Simulation summary

Task: estimate the r2SCAN result for Eu<sub>2</sub>SeF<sub>2</sub> (I4/mmm) (remark: the magnetic order is undecided).
Answer: highest magnetic moment on any atom 6.74 μB, magnetization 1.63 T and lowest energy among non-FM spin configurations, referenced to FM 0.0 meV per magnetic atom

Q: What does r2SCAN give for Nb<sub>2</sub>Ni<sub>2</sub>In (Cmmm) (no spin)?
A: The ΔH<sub>f</sub> is -0.17 eV per atom.

Task: estimate the HSE06 result for FeCH3PO3·H2O (Pc).
Answer: calculated direct band gap 4.08 eV

Q: What does r2SCAN+U give for K2CrReO6 (R3)?
A: The magnetic moment per atom is 0.00 Bohr magnetons per atom.

Experiment gives KNi2Se2 (I4/mmm) a volume of 20.49 Å³/atom (300 K, diffraction).
Q: What does PBEsol give for KNi2Se2 (I4/mmm) (compare: mixture)?
A: The GGA-PBEsol atomic volume is 19.18 Å³/atom, the PBEsol formation enthalpy ΔH<sub>f</sub> at 0 K is -0.535 eV per atom and the largest atomic magnetic moment calculated with the PBEsol functional is 0.00 μB.

Measurements on PdCl2 (orthorhombic, Pnnm) find a density of 4 g/cm³ (291 K).
Task: estimate the optB86b-vdW result for PdCl2 (C2/c).
Answer: theoretical density 4.22 g/cm3

Task: estimate the r2SCAN result for Lu6Co2Ga (Immm) (remark: the magnetic order is undecided).
Answer: magnetic moment per atom 0.00 Bohr magnetons per atom

Task: estimate the r2SCAN+rVV10 result for Sr2P2TeS5 (P1).
Answer: magnetic moment per atom 0.00 Bohr magnetons per atom

Task: estimate the r2SCAN+U result for NdMnO3 (Pnma).
Answer: ΔH<sub>f</sub> -2.97 eV per atom

Task: estimate the PBE result for Si (I-42d) (no spin).
Answer: ΔH<sub>f</sub> 0.21 eV per atom

Task: estimate the r2SCAN result for CeFe₂Si₂ (I4/mmm, #139).
Answer: modulus of rigidity 69.4 GPa and elastic modulus 167 GPa

Q: What does HSE06 give for ordered BaHf<sub>0.5</sub>Ti<sub>0.5</sub>O<sub>3</sub> (Fm-3m)?
A: The calculated direct band gap is 3.99 eV.

Task: estimate the r2SCAN result for Nb<sub>3</sub>W<sub>2</sub>Ge<sub>3</sub> (C2/m).
Answer: mean atomic volume 16.0 Å³/atom

Task: estimate the PBE result for LiPd<sub>7</sub> (Fm-3m).
Answer: theoretical density 10.42 g/cm3, energy relative to competing phases -40 meV per atom, cohesion energy 3.62 eV per atom and total DOS at the Fermi energy 1.81 per eV per atom

In the lab, NaAlSi2O6 (jadeite, C2/c) shows a density of 3.3 g/cm³ (298 K).
Task: estimate the r2SCAN result for NaAlSi<sub>2</sub>O<sub>6</sub> (P2).
Answer: theoretical density 2.39 g/cm3, energy relative to competing phases 52 meV per atom and cohesion energy 6.06 eV per atom

Task: estimate the r2SCAN result for Fe<sub>2</sub>Si (P-3m1).
Answer: magnetic moment per atom 0.00 Bohr magnetons per atom

When Fe3O3(PO4) (R3m) is measured, the volume is 11.54 Å³/atom (diffraction).
Q: What does r2SCAN+U give for grattarolaite (Fe<sub>3</sub>O<sub>3</sub>(PO<sub>4</sub>))?
A: The mean atomic volume is 11.6 Å³/atom.

In experiments on Tl2SiSe3 (phase not stated), the band gap is 2.1 eV.
Task: estimate the HSE06 result for Tl2SiSe3 (P-1).
Answer: calculated E<sub>gap</sub> 2.04 eV

Q: What does r2SCAN give for MoFeCo4Ga2 (P4/mmm)?
A: The theoretical density is 9.09 g/cm3, the energy relative to competing phases is 21 meV per atom, the cohesion energy is 4.53 eV per atom and the total DOS at the Fermi energy is 0.31 per eV per atom.

Task: estimate the r2SCAN result for Ni<sub>2</sub>CoSe<sub>3</sub> (P6<sub>3</sub>/mmc).
Answer: mean atomic volume 16.4 Å³/atom

Task: estimate the r2SCAN result for GdCo2In (Pmma).
Answer: theoretical density 8.79 g/cm3, energy relative to competing phases 38 meV per atom, cohesion energy 4.24 eV per atom and total DOS at the Fermi energy 0.60 per eV per atom

Task: estimate the r2SCAN result for La<sub>3</sub>Au<sub>3</sub>Sb<sub>4</sub> (I-43d) (temperature: 300, doping: 20).
Answer: electron conductivity effective mass m*<sub>c</sub> (n = 10²⁰ cm⁻³, T = 300 K) 0.38 m_e, n-type Fermi surface complexity factor N<sub>v</sub>*K* at 10²⁰ cm⁻³ and 300 K 4.2, best-axis power factor S²σ at optimal electron doping at 300 K for a relaxation time of 10 fs 12.4 μW/(cm K²), hole m*<sub>cond</sub> at p = 10²⁰ cm⁻³ and 300 K 1.20 m_e, Fermi surface complexity factor at 300 K for a hole concentration of 10²⁰ cm⁻³ 2.6 and peak thermoelectric power factor (PF) for holes along the most favourable axis at 300 K with a constant relaxation time of 10 fs 11.3 μW/(cm K²)

Task: estimate the PBE result for Rh<sub>2</sub>As<sub>3</sub> (Pbcn).
Answer: mean atomic volume 17.8 Å³/atom

Task: estimate the r2SCAN+rVV10 result for PbCdTe<sub>2</sub> (P2<sub>1</sub>2<sub>1</sub>2<sub>1</sub>).
Answer: magnetic moment per atom 0.00 Bohr magnetons per atom

Q: What does r2SCAN+U+rVV10 give for PbMoCl<sub>6</sub> (C2)?
A: The calculated direct band gap is 0.48 eV.

Task: estimate the HSE06 result for Ba<sub>2</sub>MnS<sub>3</sub> (C222<sub>1</sub>).
Answer: calculated E<sub>gap</sub> 3.01 eV

As measured, NaNO2 (Imm2) has a formation enthalpy of -85.9 kcal/mol (298 K).
Q: What does r2SCANh give for NaNO2 (Imm2)?
A: The ΔH<sub>f</sub> is -0.92 eV per atom.

Task: estimate the HSE06 result for ordered K<sub>0.5</sub>Na<sub>0.5</sub>BaF<sub>3</sub> (Fm-3m).
Answer: calculated E<sub>gap</sub> 7.54 eV

Q: What does r2SCAN give for TaIrSn (F-43m)?
A: The mean atomic volume is 19.8 Å³/atom.

Q: What does r2SCAN give for NaLuF<sub>4</sub> (I4<sub>1</sub>/amd)?
A: The mean atomic volume is 12.6 Å³/atom.

Q: What does r2SCAN give for LiGaSi<sub>2</sub>O<sub>6</sub> (Cc)?
A: The calculated direct band gap is 5.09 eV.

Q: What does r2SCAN give for RaTiO<sub>3</sub> (Cmc2<sub>1</sub>)?
A: The mean atomic volume is 19.5 Å³/atom.